DFT results

potassium hexachloromolybdate(IV) in Fm-3m, No. 225, +0.75% biaxial strain in the (111) plane by GGA-PBEsol -> a-axis lattice constant 9.720 angstrom, density ρ 2.798 g/cc, mean nearest-neighbour distance 2.600 angstrom, shortest Mo–neighbor distance in the first coordination shell 2.365 angstrom, largest Mo–ligand distance in the first coordination shell 2.365 angstrom, out-of-plane strain normal to (111) -0.494 % [measured: unstrained K2MoCl6 (Fm-3m): a = 9.85 Å (powder)]
SnIn3 in Pmmn, No. 59 by LDA -> DOS within ~0.2 eV of E_F 0.511 states/eV per atom
HfTa2WC4 in R3m, -3% biaxial strain in the (0001) plane, other dimensions held by r²SCAN -> mean nearest-neighbour distance 2.181 angstrom, shortest C–neighbor distance in the first coordination shell 2.153 angstrom, largest C–ligand distance in the first coordination shell 2.233 angstrom
SnSSe in C2/m, No. 12 by PBE+D3(BJ) -> shortest Se–neighbor distance in the first coordination shell 2.716 angstrom, largest Se–ligand distance in the first coordination shell 2.719 angstrom
ZnHgSSe in R3m, +0.5% biaxial strain in the (0001) plane by Stillinger-Weber (force field) -> strain energy 0.463 meV atom⁻¹, avg. in-plane stress (+ = tension) 0.619 GPa
Cu3K3As2 in R-3m, No. 166, +3% biaxial strain in the (0001) plane, other dimensions held by LDA -> harmonic mean of the directional hole effective masses 0.853 mₑ, strain energy 8.292 meV atom⁻¹, avg. in-plane stress (+ = tension) 1.817 GPa
Mg3SSeTe in P3m1, No. 156 by PW91 -> ΔE_f -1.20 eV/atom
Zn5SSe2Te2 in R3m, -1.2% uniaxial strain along [11-20] by PET-MAD-S 1.6 (machine-learned potential) -> atomic volume 24.2 A^3/atom
Al4Te2SeS in P3m1, No. 156, on the lattice of Ga4Te2SeS by PBE+D3(BJ) -> lowest zone-center optical phonon frequency (negative if imaginary) 27.15 cm-1
FeGa2Te4 in P-42m, +1% biaxial strain in the (001) plane by MACE-MPA-0 (machine-learned potential) -> atomic volume 31.5 A^3/atom
zinc tin nitride in R-3m, No. 166 by PBE+D3(BJ) -> ΔE_f -0.04 eV/atom
Al3GaO6 in R-3, No. 148 by GGA-PBEsol -> atomic volume 9.4 A^3/atom
WTiC2 in Pmm2, No. 25 by GGA-PBEsol -> polycrystalline shear wave velocity 3.686 km/s, elastic-constant Debye temperature T_D 560.7 K
aluminium nitride in Fm-3m, No. 225 by B3LYP -> calculated band-gap energy 6.25 eV [measured: AlN (wurtzite, P63mc): band gap = 6.23 eV]
Hg2SSe in P3m1, No. 156 by PET-OMat-S+D3(BJ) (machine-learned potential) -> stiffness matrix element C44 12.78 GPa, Poisson's ratio from the Hill-averaged bulk and shear moduli 0.369, v_L (polycrystal) 3.041 km/s, polycrystalline shear wave velocity 1.385 km/s, elastic-constant Debye temperature T_D 153.7 K
Al2Ta in Fm-3m, No. 225 by r²SCAN -> DOS within ~0.2 eV of E_F 0.950 states/eV per atom, mean magnitude of the group velocity on the Fermi surface 3.822 10⁵ m/s
Mg3SeTe2 in Imm2, No. 44 by r²SCAN -> electron effective mass m* 0.21 mₑ
RhCoAl2 in P4/mmm by r²SCAN -> total magnetic moment per atom 0.09 μ_B/atom
WGeSiO6 in P2, No. 3, +3% uniaxial strain along [001], other dimensions held by MACE-MPA-0 (machine-learned potential) -> strain energy 4.262 meV atom⁻¹, axial stress under uniaxial loading (tensile positive) 2.697 GPa
Al2Ga2N3As in Pm, No. 6 by GGA-PBEsol -> atomic volume 13.2 A^3/atom
SnGaMn6 in P-6m2, No. 187 by r²SCAN -> DOS within ~0.2 eV of E_F 0.825 states/eV per atom, spin polarization near the Fermi level -18.54 %, maximum atom-resolved spin moment 2.475 μ_B
NbYSe4 in P-6m2, No. 187 by PBE+D3(BJ) -> lowest zone-center optical phonon frequency (negative if imaginary) 11.69 cm-1
Pb2CO3Br2 in P4/mbm, No. 127, at 5 GPa by r²SCAN -> calculated direct gap E_g,dir 3.234 eV
Al4Ni3TmO12 in Im-3, No. 204 by r²SCAN (remark: 4f levels left out) -> calculated band gap on the k-point mesh, which may exceed the true gap (0 if below 0.1 eV) 1.09 eV